When HfTi3Se8 [I-42m] is calculated with GFN1-xTB (tight binding) (remark: doubtful), the Voigt–Reuss–Hill shear modulus is 20.01 GPa, the Young's modulus (Voigt–Reuss–Hill average) is 55.06 GPa, the Poisson's ratio ν$_H$ in the Hill approximation is 0.376, the aggregate compressional wave velocity V$_P$ is 3.934 km s⁻¹, the v$_t$ (polycrystal) is 1.755 km s⁻¹ and the θ$_D$ from the mean sound velocity is 216.0 K. When monoclinic W$_2$SSe$_2$Te [Cm] is calculated with MACE-MPA-0+D3(BJ) (machine-learned potential), the Voigt–Reuss–Hill shear modulus is 35.64 GPa, the Young's modulus (Voigt–Reuss–Hill average) is 92.05 GPa and the Poisson's ratio ν$_H$ in the Hill approximation is 0.291. In the lab, ZnO (P63mc) shows a shear modulus of 45.6 GPa (polycrystal, 298 K, density 5700 kg/m3, read from graph) and a Young's modulus of 123 GPa. We ran PBE+U on rocksalt ZnO and found that its Voigt–Reuss–Hill shear modulus is 64.08 GPa, its Young's modulus (Voigt–Reuss–Hill average) is 170.7 GPa, its single-crystal elastic constant C11 is 227.0 GPa, its single-crystal elastic constant C12 is 139.9 GPa and its single-crystal elastic constant C44 is 83.08 GPa. Experimentally, GaN (P63mc) has a Young's modulus of 294 GPa. Experimentally, GaN (hexagonal, P63mc) has a shear modulus of 121 GPa (Voigt average of measured single-crystal stiffnesses). We ran rVV10 on hexagonal GaN [P$\bar{6}$m2] and found that its Voigt–Reuss–Hill shear modulus is 42.25 GPa, its Young's modulus (Voigt–Reuss–Hill average) is 108.6 GPa, its single-crystal elastic constant C11 is 378.0 GPa, its single-crystal elastic constant C12 is 190.1 GPa and its single-crystal elastic constant C13 is 17.81 GPa. When orthorhombic ordered Sn$_{0.5}$Si$_{0.5}$O$_2$ [C222$_1$] is calculated with SevenNet-l3i5 (machine-learned potential), the Voigt–Reuss–Hill shear modulus is 15.95 GPa, the Young's modulus (Voigt–Reuss–Hill average) is 29.36 GPa and the maximum zone-centre phonon frequency ω$_{max}$ of the modelled cell is 997.1 cm⁻¹. As measured, Si (Fd-3m) has a shear modulus of 66.6 GPa (isotropic aggregate from single-crystal elastic constants) and a Vickers hardness of 12 GPa. As measured, Si (cubic, Fd-3m) has a longitudinal speed of sound of 9 km/s. As measured, Si (diamond cubic, Fd-3m) has a Poisson's ratio of 0.28 (300 K, (100) orientation). As measured, Si (phase not stated) has a Young's modulus of 165 GPa (melt-infiltrated phase in SiC/SiC composite matrix, nanoindentation). When open-framework Si (Si24) is calculated with PBE, the Voigt–Reuss–Hill shear modulus is 47.24 GPa, the Young's modulus (Voigt–Reuss–Hill average) is 117.7 GPa, the Poisson's ratio ν$_H$ in the Hill approximation is 0.246, the empirically estimated Vickers hardness is 7.134 GPa and the aggregate compressional wave velocity V$_P$ is 8.148 km s⁻¹. When GeSi5N8 [R-3m] is calculated with GFN1-xTB (tight binding), the Voigt–Reuss–Hill shear modulus is 174.4 GPa, the Young's modulus (Voigt–Reuss–Hill average) is 418.4 GPa, the single-crystal elastic constant C11 is 478.1 GPa, the single-crystal elastic constant C12 is 109.5 GPa and the single-crystal elastic constant C13 is 107.2 GPa. When trigonal ordered Ga$_{0.5}$Al$_{0.5}$N [P3m1] is calculated with PBEsol, the Voigt–Reuss–Hill shear modulus is 112.9 GPa, the Young's modulus (Voigt–Reuss–Hill average) is 284.2 GPa, the single-crystal elastic constant C11 is 363.3 GPa, the single-crystal elastic constant C12 is 132.6 GPa and the single-crystal elastic constant C13 is 97.82 GPa. We ran SevenNet-0 (machine-learned potential) on tetragonal LaHgAl$_3$ [I4mm] and found that its Voigt–Reuss–Hill shear modulus is 12.72 GPa, its Young's modulus (Voigt–Reuss–Hill average) is 36.08 GPa, its single-crystal elastic constant C11 is 85.55 GPa, its single-crystal elastic constant C12 is 62.35 GPa, its single-crystal elastic constant C13 is 66.04 GPa and its single-crystal elastic constant C33 is 104.1 GPa. Experimentally, NbC (Fm-3m) has a shear modulus of 167 GPa (average shear modulus), a Young's modulus of 455 GPa (nanoindentation), a C11 of 620 GPa (rock salt, single crystal), a C12 of 200 GPa (rock salt, single crystal), a C44 of 150 GPa (rock salt, single crystal) and a Poisson's ratio of 0.229. We ran SevenNet-l3i5 (machine-learned potential) on B1 NbC and found that its Voigt–Reuss–Hill shear modulus is 167.0 GPa, its Young's modulus (Voigt–Reuss–Hill average) is 421.8 GPa, its single-crystal elastic constant C11 is 652.4 GPa, its single-crystal elastic constant C12 is 119.2 GPa, its single-crystal elastic constant C44 is 120.9 GPa and its Poisson's ratio ν$_H$ in the Hill approximation is 0.263. Experimentally, Sn (Fd-3m) at ambient pressure has a C44 of 32 GPa (inelastic neutron scattering data). Experimentally, Sn (I41/amd) at ambient pressure has a shear modulus of 21 GPa (polycrystal, rolled). Experimentally, Sn (gray tin, Fd-3m) at ambient pressure has a C11 of 69 GPa (300 K) and a C12 of 29.3 GPa. Experimentally, Sn (tetragonal, I41/amd) at ambient pressure has a Young's modulus of 49.9 GPa. When Sn [Fd-3m] (at 8 GPa) is calculated with TPSS, the Voigt–Reuss–Hill shear modulus is 22.66 GPa, the Young's modulus (Voigt–Reuss–Hill average) is 61.64 GPa, the single-crystal elastic constant C11 is 93.14 GPa, the single-crystal elastic constant C12 is 63.52 GPa and the single-crystal elastic constant C44 is 30.14 GPa. When cubic Al$_5$ZnO$_8$ [F$\bar{4}$3m] is calculated with MACE-MPA-0 (machine-learned potential), the Voigt–Reuss–Hill shear modulus is 99.61 GPa, the Young's modulus (Voigt–Reuss–Hill average) is 257.3 GPa, the single-crystal elastic constant C11 is 287.8 GPa, the single-crystal elastic constant C12 is 164.9 GPa, the single-crystal elastic constant C44 is 137.8 GPa and the Poisson's ratio ν$_H$ in the Hill approximation is 0.292. When hexagonal Cr$_3$Fe$_3$Sn$_2$ [P$\bar{6}$m2] is calculated with MACE-MPA-0 (machine-learned potential), the Voigt–Reuss–Hill shear modulus is 52.65 GPa, the Young's modulus (Voigt–Reuss–Hill average) is 136.0 GPa, the single-crystal elastic constant C11 is 209.7 GPa, the single-crystal elastic constant C12 is 100.5 GPa, the single-crystal elastic constant C13 is 45.02 GPa and the single-crystal elastic constant C33 is 191.3 GPa. When Mn2GaAlIn2 intermetallic [P4mm, tetragonal] is calculated with MACE-MPA-0 (machine-learned potential) (remark: not the ground state), the Voigt–Reuss–Hill shear modulus is 26.41 GPa, the Young's modulus (Voigt–Reuss–Hill average) is 69.70 GPa, the single-crystal elastic constant C11 is 102.8 GPa, the single-crystal elastic constant C12 is 40.63 GPa, the single-crystal elastic constant C13 is 40.47 GPa and the single-crystal elastic constant C33 is 133.7 GPa. We ran PET-OMat-S (machine-learned potential) on tetragonal VW$_2$Ge$_3$Si$_3$ [I4mm] and found that its Voigt–Reuss–Hill shear modulus is 133.8 GPa, its Young's modulus (Voigt–Reuss–Hill average) is 320.0 GPa, its single-crystal elastic constant C11 is 297.1 GPa, its single-crystal elastic constant C12 is 131.4 GPa, its single-crystal elastic constant C13 is 87.26 GPa and its single-crystal elastic constant C33 is 373.8 GPa. When MnFe3 [C2/m] is calculated with MEAM (force field), the Voigt–Reuss–Hill shear modulus is 44.60 GPa, the Young's modulus (Voigt–Reuss–Hill average) is 122.3 GPa, the Poisson's ratio ν$_H$ in the Hill approximation is 0.372, the aggregate compressional wave velocity V$_P$ is 5.310 km s⁻¹, the v$_t$ (polycrystal) is 2.400 km s⁻¹ and the θ$_D$ from the mean sound velocity is 352.6 K. In experiments on C (cubic, Fd-3m) at ambient pressure, the C12 is 125.2 GPa (298 K) and the C44 is 576 GPa (single crystal). In experiments on C (diamond, Fd-3m) at ambient pressure, the shear modulus is 535 GPa (isotropic average), the Young's modulus is 1000 GPa (type IIa) and the C11 is 1076 GPa (single crystal, 298 K, adiabatic). We ran GFN1-xTB (tight binding) on diamond (C) (at 8 GPa) and found that its Voigt–Reuss–Hill shear modulus is 519.6 GPa, its Young's modulus (Voigt–Reuss–Hill average) is 1191 GPa, its single-crystal elastic constant C11 is 1105 GPa, its single-crystal elastic constant C12 is 287.8 GPa and its single-crystal elastic constant C44 is 610.0 GPa. When cubic Li$_2$PdAl [F$\bar{4}$3m] is calculated with PET-MAD-S 1.6 (machine-learned potential), the Voigt–Reuss–Hill shear modulus is 28.61 GPa, the Young's modulus (Voigt–Reuss–Hill average) is 75.10 GPa, the single-crystal elastic constant C11 is 86.11 GPa, the single-crystal elastic constant C12 is 57.10 GPa, the single-crystal elastic constant C44 is 44.96 GPa and the Poisson's ratio ν$_H$ in the Hill approximation is 0.312. Experiment gives InP (F-43m) a shear modulus of 34.3 GPa (isotropic average of measured elastic constants) and a Young's modulus of 89 GPa. When wurtzite InP is calculated with PBEsol, the Voigt–Reuss–Hill shear modulus is 31.93 GPa, the Young's modulus (Voigt–Reuss–Hill average) is 82.60 GPa, the single-crystal elastic constant C11 is 113.0 GPa, the single-crystal elastic constant C12 is 49.00 GPa and the single-crystal elastic constant C13 is 36.45 GPa. We ran MACE-MPA-0 (machine-learned potential) on tetragonal PtNiSi [I$\bar{4}$m2] and found that its Voigt–Reuss–Hill shear modulus is 50.81 GPa, its Young's modulus (Voigt–Reuss–Hill average) is 138.9 GPa, its single-crystal elastic constant C11 is 238.5 GPa, its single-crystal elastic constant C12 is 140.8 GPa, its single-crystal elastic constant C44 is 52.19 GPa and its Poisson's ratio ν$_H$ in the Hill approximation is 0.366. We ran WC on cubic RbMgF$_3$ [Pm$\bar{3}$m] (on the lattice of KMgF3) and found that its Voigt–Reuss–Hill shear modulus is 53.14 GPa, its Young's modulus (Voigt–Reuss–Hill average) is 132.8 GPa, its single-crystal elastic constant C11 is 156.1 GPa, its single-crystal elastic constant C12 is 54.18 GPa and its single-crystal elastic constant C44 is 54.64 GPa. When trigonal HfTaAlC [P$\bar{3}$m1] (P-3m1 order with 17% unlike pairs) is calculated with PET-OMAD-S (machine-learned potential), the Voigt–Reuss–Hill shear modulus is 101.6 GPa, the Young's modulus (Voigt–Reuss–Hill average) is 249.7 GPa, the single-crystal elastic constant C11 is 276.4 GPa, the single-crystal elastic constant C12 is 82.34 GPa, the single-crystal elastic constant C13 is 97.89 GPa and the single-crystal elastic constant C33 is 270.6 GPa. Measurements on HfO2 (P21/c) find a shear modulus of 109.2 GPa (powder, sonic resonance at room temperature). Measurements on HfO2 (monoclinic, P21/c) find a Young's modulus of 240 GPa (298 K). Measurements on HfO2 (phase not stated) find a Poisson's ratio of 0.2. When cubic HfO2 [Fm-3m] is calculated with PBE, the Voigt–Reuss–Hill shear modulus is 112.9 GPa, the Young's modulus (Voigt–Reuss–Hill average) is 294.9 GPa, the single-crystal elastic constant C12 is 101.9 GPa, the single-crystal elastic constant C44 is 67.95 GPa and the Poisson's ratio ν$_H$ in the Hill approximation is 0.306. We ran PET-OMat-S+D3(BJ) (machine-learned potential) on rhombohedral ZnSiN$_2$ [R3m] and found that its Voigt–Reuss–Hill shear modulus is 92.74 GPa, its Young's modulus (Voigt–Reuss–Hill average) is 236.4 GPa, its single-crystal elastic constant C11 is 319.9 GPa, its single-crystal elastic constant C12 is 108.2 GPa, its single-crystal elastic constant C13 is 87.85 GPa and its single-crystal elastic constant C33 is 365.9 GPa.